Simulation summary

LDA run on lead tin titanium oxide (Pb2SnTiO6) (P4/mmm, No. 123), pressure: 12 GPa finished: calculated band gap = 1.73 eV
TPSS run on vanadium oxide (VO2) (Fm-3m, No. 225) finished: mean density of states in a window of roughly ±0.2 eV centred on EF = 0.599 states/eV per atom, avg. Fermi velocity vF = 1.546 10⁵ m/s, spin polarization near EF = 100 %, max. atomic spin moment ms = 1.095 μB
PBE+D3(BJ) run on SSeTa (P3m1, No. 156) finished: lowest ω_opt(Γ) (< 0 if imaginary) = 154.1 cm⁻¹
PBEsol run on barium strontium titanium oxide (BaSrTi2O6) (Cm, No. 8), biaxial ε∥ = -1%, (001) plane finished: lowest ω_opt(Γ) (< 0 if imaginary) = 61.67 cm⁻¹
PBE run on indium aluminum oxide (InAl3O6) (R3, No. 146) finished: cell volume per atom = 9.7 Å³/atom
LDA (VWN) run on rock-salt SbSn (Fm-3m, No. 225), +2.4% biaxial strain in (001), no Poisson relaxation finished: mean density of states in a window of roughly ±0.2 eV centred on EF = 0.496 states/eV per atom, avg. Fermi velocity vF = 12.76 10⁵ m/s
PBE run on Sr2AlNbO6 (P4/mmm) (remark: doubtful) finished: reciprocal of the direction-averaged inverse hole effective mass = 1.247 mₑ
LDA run on intermetallic AuSn4 (Ccce, No. 68), -1.2% uniaxial deformation along [001] finished: unit-cell parameter a = 6.529 angstrom, cell parameter along the b axis = 11.70 angstrom, c = 6.318 angstrom, volumetric mass density = 9.250 g/cc, mean nearest-neighbour (NN) spacing = 2.830 angstrom, minimum first-shell distance around Au = 2.830 angstrom [experimental value: AuSn4 (Ccce): a = 6.516 Å (298 K, Bond X-ray diffractometry, on the paper's own axes); unstrained AuSn4 (Aea2): density 8.931 g/cm³ (297.8 K, specific gravity of alloy at this composition)]